Computed values

[HSEsol] kyawthuite (BiSbO4) (space group C2/c): formation energy from the elements = -1.43 eV per atom
[AM05] LaV2Al20 (space group Fd-3m): formation energy from the elements = -0.21 eV per atom
[SCAN] alunite (KAl3(SO4)2(OH)6): formation energy from the elements = -2.04 eV per atom; vs lab value: formation enthalpy = -5169.7 kJ/mol, or -2.0608 eV/atom (298.15 K)
[r2SCAN0] half-Heusler MnNiSb: formation energy from the elements = -0.42 eV per atom
[optB88-vdW] delafossite CuGaO2: formation energy from the elements = -1.49 eV per atom
[SCAN] rock salt NaF (space group Fm-3m): formation energy from the elements = -2.98 eV per atom; vs lab value: formation enthalpy = -136 kcal/mol (from solid metal and gaseous halogen)
[rVV10] RbCoF3 (space group Pm-3m): formation energy from the elements = -2.38 eV per atom
[SCAN] Mo5Ge3 (space group P63/mcm): formation energy from the elements = -0.04 eV per atom
[vdW-DF-cx] AuCu3-type LuPd3: formation energy from the elements = -0.90 eV per atom
[MACE-MPA-0 (a learned potential that was trained on PBE), at its own relaxed structure and not DFT's] hexagonal LaBr3: formation energy from the elements = -2.03 eV per atom; vs lab value: formation enthalpy = -208 kcal/mol (298 K)
[DFT-LDA] BaNd2CuO5 (space group P4/mbm): formation energy from the elements = -2.90 eV per atom
[r2SCAN meta-GGA] ottemannite Sn2S3 (space group Pnma): formation energy from the elements = -0.49 eV per atom; vs lab value: formation enthalpy = -63 kcal/mol (298 K)
[PBE0] spinel Yb2CdS4: formation energy from the elements = -1.67 eV per atom
[GGA-PBEsol] sillenite-type Bi12TiO20: formation energy from the elements = -1.43 eV per atom
[r2SCAN meta-GGA] NaAlGe (space group P4/nmm): formation energy from the elements = -0.27 eV per atom
[rev-vdW-DF2] C14 YOs2: formation energy from the elements = -0.32 eV per atom; vs lab value: formation enthalpy = -74.4 kJ/mol (powder, direct synthesis calorimetry at 1473 K)
[MS2] Mn2ZnAs2 (space group P-3m1): formation energy from the elements = -0.13 eV per atom
[r2SCAN0] GdCd4O(BO3)3 (space group Cm): formation energy from the elements = -2.26 eV per atom
[rev-vdW-DF2] Na3Sn2ClF6 (space group R-3c): formation energy from the elements = -2.49 eV per atom
[PBE0] Hg7InS6Cl5 (space group P-1): formation energy from the elements = -0.57 eV per atom
[r2SCAN+rVV10, corrected for spin-orbit coupling] scheelite-type SrWO4: formation energy from the elements = -2.91 eV per atom; vs lab value: formation enthalpy = -1639 kJ/mol (298 K, Barin's thermochemical tables)
[optB88-vdW] rock salt MnO: formation energy from the elements = -1.50 eV per atom; vs lab value: formation enthalpy = -385 kJ/mol (cubic, 298 K)
[revTPSS] SmAlO3 (space group Pnma): formation energy from the elements = -3.38 eV per atom; vs lab value: formation enthalpy = -1790 kJ/mol (perovskite, 298 K)
[revTPSS] perovskite NaMnF3: formation energy from the elements = -2.48 eV per atom